DFT results

We ran r2SCAN meta-GGA on alpha-Ga4GeO8 (C2/m) and found that its phononic thermal conductivity κph parallel to the crystallographic a axis at 300 K from the BTE at the r2SCAN level is 9.35 W m⁻¹ K⁻¹, its r2SCAN lattice thermal conductivity κL in the b direction at 300 K from the phonon Boltzmann equation is 22.59 W m⁻¹ K⁻¹, its lattice thermal conductivity κL in the c direction at 300 K from the phonon BTE with the r2SCAN functional is 12.29 W m⁻¹ K⁻¹, its phonon mean free path at which the normalized cumulative κL reaches 0.5 (BTE with r2SCAN, T = 300 K) is 56.4 nm, its direction-averaged phonon thermal conductivity of the isotopically pure crystal at 300 K from the Boltzmann transport equation with r2SCAN is 15.22 W m⁻¹ K⁻¹ and its four-phonon contribution to the total scattering rate of heat-carrying phonons at 300 K (BTE, r2SCAN) is 4.2 %.

We ran HSE06 hybrid DFT on monoclinic Na₂ZnSiO₄ (Pc, no. 7) and found that its computed Eg (direct) is 5.23 eV, its ρ is 3.35 g/cm3 and its energy relative to competing phases is -25 meV per atom. When Na2ZnSiO4 (Pc) is measured, the density is 3.4 g/cm³ (single crystal).

When tetragonal TiTaN (P4/nmm, no. 129) is calculated with r2SCAN meta-GGA, the bulk resistivity at room temperature is 33.0 uOhm cm.

We ran r²SCAN's bands fitted to HSE06's (with spin-orbit coupling) on rhombohedral ZnInAsSe (R3m, no. 160) and found that its electronic band gap used (HSE06 hybrid functional, spin-orbit effects included) is 0.90 eV.

When the (150) surface of orthorhombic Ca₂GaN (Cmcm, no. 63) is calculated with r2SCAN meta-GGA, the work function Φ is 2.93 eV.

When the (010) surface of LiMgIn (Cmcm) is calculated with r2SCAN meta-GGA, the work function Φ is 3.58 eV.

When orthorhombic AuAlTe₂ (Ibam, no. 72) is calculated with r²SCAN+rVV10, the cell volume per atom is 29.3 Å³ per atom.

When the (103) surface of tetragonal CaCo₂P₂ (I4/mmm, no. 139) is calculated with r2SCAN meta-GGA, the specific surface energy is 1.15 J/m2.

We ran r²SCAN+rVV10 on the (011̄2) surface of rhombohedral NaOCN (R3m, no. 160) and found that its specific surface energy is 0.28 J/m2.

When rhombohedral GaAsF₆ (R3̄, no. 148) is calculated with r²SCAN+rVV10, the heat of formation is -2.21 eV/atom.

When full-Heusler Fe₂VAl (temperature: 300) is calculated with GGA-PBEsol (remark: without scattering by electrons), the lattice thermal conductivity along the most conductive direction at 300 K from the Boltzmann transport equation with PBEsol is 68.74 W m⁻¹ K⁻¹, the PBEsol-BTE mean phonon thermal conductivity at 300 K neglecting phonon-isotope scattering is 73.06 W m⁻¹ K⁻¹, the κL along a at 300 K (PBEsol, phonon BTE) is 68.74 W m⁻¹ K⁻¹, the κL along b at 300 K (BTE, PBEsol) is 68.74 W m⁻¹ K⁻¹ and the κ_lat,c (300 K, BTE, PBEsol) is 68.74 W m⁻¹ K⁻¹. Experimentally, Fe2VAl (Fm-3m) has a thermal conductivity of 27 W/(m K) (298 K) and a thermal conductivity of 22.8 W/(m K) (polycrystal, 300 K, less the electrons' part, measured total less the Wiedemann-Franz part).

When Re2N (P63/mmc) is calculated with r2SCAN meta-GGA, the K0 is 420 GPa. Measurements on it find a bulk modulus of 401 GPa (powder, experimental bulk modulus from cited work).

We ran r²SCAN, of the electrons alone, at long wavelengths on trigonal Cd₃O(OH)₄ (P3̄m1, no. 164) and found that its optical anisotropy Δn is 0.200 and its refractive index n is 1.917.

When ν-DyBO₃ is calculated with r2SCAN meta-GGA, the heat of formation is -3.38 eV/atom.

We ran r2SCAN meta-GGA on tetragonal BeSnP₂ (I4̄2d, no. 122) (temperature: 300, carriers: holes, doping: 19) and found that its ħω_po is 39 meV and its longitudinal modulus used as AMSET input is 153 GPa.

When Mg4HgS5 (C2/m) is calculated with r²SCAN+rVV10, the heat of formation is -1.38 eV/atom.